First-principles data

Compound; Symmetry; System; Theory; Remark; Result; measured
Sr2AuGe; Amm2, #38; -; rSCAN; doubtful: it includes the strain energy of another functional's geometry; energy of formation -0.67 eV/atom; -
Ta3N2S; P6_3/mmc, #194; -; MS1; -; volume 12.1 Å³/atom; -
Mo2TaVC2; Cm, #8; -; DFT-HSE06; -; density of states within about 0.2 eV of the Fermi level 0.394 states/eV per atom; -
AuGaSe2; P-4m2, #115; -; DFT-r2SCAN; -; theoretical band gap 0.00 eV; -
AgZn3InSe5; P1; on the lattice of AgZn3InS5; r²SCAN0; doubtful: a control may not isolate what it is meant to, or may not be quite as described; theoretical smallest direct gap 3.197 eV; -
Cd2MgSeTe2; Imm2; -; r²SCAN0; -; theoretical smallest direct gap 2.753 eV; -
Zr2As; I4/mmm, #139; uniaxial strain ∥ [001]: -2%; DFT-HSE06; -; theoretical band gap 0.00 eV; -
CsRbLi4Sb2; Pmm2, #25; -; SevenNet-l3i5+D3(BJ) (machine-learned potential); doubtful: it relaxed to a cell whose proportions differ from the given one's by over 8%; volume 29.0 Å³/atom; -
ZnTe (zinc telluride); -; -1.5% isotropic strain within the (001) plane; mBEEF; -; "energy relative to the unstrained cell 1.377 meV/atom; mean in-plane stress, positive in tension -0.627 GPa"; -
SrRh2Sn2; I4/mmm, #139; -; r²SCAN+SOC; -; density of states within about 0.2 eV of the Fermi level 0.367 states/eV per atom; -
ilmenite-type lithium niobate; -; -; TPSSh; -; theoretical smallest direct gap 5.083 eV; LiNbO3 (R3c): smallest direct gap = 4.12 eV (optical absorption)
NaAgSeTe2; C2/c, #15; -; DFT-HSE06; doubtful; mean electron mass 0.47 m_e; -
Cu2Al2Se3Te; C2, #5; -; SCAN; doubtful: it includes the strain energy of another functional's geometry; energy of formation -0.62 eV/atom; -
Rb2HfBr6; I4/m, #87; -; GW (G0W0 from HSE06); -; theoretical band gap 5.84 eV; -
In7NP6; R3m; -; DFT-PBEsol; -; "elastic constant C44 27.82 GPa; Poisson's ratio (Hill average) 0.308; Vickers hardness (empirical estimate) 4.684 GPa; longitudinal speed of sound in a polycrystal 4.738 km/s; transverse speed of sound in a polycrystal 2.496 km/s; elastic Debye temperature 288.4 K"; -
wolframite-type scandium tantalate; -; +0.75% isotropic strain within the (010) plane; HSE12s; -; theoretical band gap 6.14 eV; -